Computed values

La5Ir2Sb [Fmmm, orthorhombic], neutral vacant Sb site (Va(Sb)), 32-atom cell
functional: r²SCAN+D3(BJ)-ATM
density of electronic states g(E) within roughly 0.4 eV on either side of the Fermi level: 0.875 states/eV per atom

AgAl [R-3m, rhombohedral], Cd on the Al site (Cd(Al)) (next to 3 Ag and 9 Al), 1 in 16
functional: HSE06
density of electronic states g(E) within roughly 0.4 eV on either side of the Fermi level: 0.250 states/eV per atom

YSc2Ni3 [P4/mmm, tetragonal], (110)-oriented surface, 4.5 Å film
functional: optPBE-vdW
density of electronic states g(E) within roughly 0.2 eV on either side of the Fermi level: 0.802 states/eV per atom

MnFe3N4 [I-42m, tetragonal], Cr on the Mn site (Cr(Mn)), 1 in 4
functional: PBEsol
substitution energy: -0.09 eV

La3Co2Sn7 [P2/m, monoclinic], Ni on the Co site (Ni(Co)), 1 in 4
functional: SevenNet-l3i5 (machine-learned potential)
substitution energy: -0.39 eV

B1 barium monoxide, P on the O site (P(O)), 1 in 16
functional: r2SCAN
theoretical max. energy gap near EF: 1.541 eV
theoretical energy gap between occupied and unoccupied states: 0.000 eV
experiment: undoped BaO (rocksalt, Fm-3m): band gap 4.0 eV

Mn3Co [Fm-3m, cubic], (110)-oriented surface, 6.0 Å film
functional: r2SCAN
remark: doubtful
spin polarisation near the Fermi level: -28.00 %

Nb2Co7, (001) thin film, about 12 Å thick, with Ru for the outermost Co
functional: HSE06
density of electronic states g(E) within roughly 0.2 eV on either side of the Fermi level: 0.365 states/eV per atom
spin polarisation near the Fermi level: -0.92 %
maximum site-projected spin moment: 1.966 μB

Ba2In7Al [P-4m2], neutral Ba vacancy, 30-atom cell
functional: r2SCAN
density of electronic states g(E) within roughly 0.4 eV on either side of the Fermi level: 0.295 states/eV per atom

perovskite calcium ferrate(IV) [Pnma, orthorhombic], (100)-oriented surface, 5.3 Å film
functional: HSE06
magnetic moment per atom: 0.80 μB per atom

AgTlSn2Cl6 [P1, triclinic]
functional: HSE06
theoretical max. energy gap near EF: 3.938 eV
theoretical energy gap between occupied and unoccupied states: 3.938 eV

tin(II) sulfide [I4/m, tetragonal], (100)-oriented surface, 11.1 Å film
functional: r²SCAN+rVV10
EA: 3.97 eV
experiment: SnS (orthorhombic (GeS-type, Pnma)): electron affinity 3.78 eV ((100) face, photoemission plus optical absorption)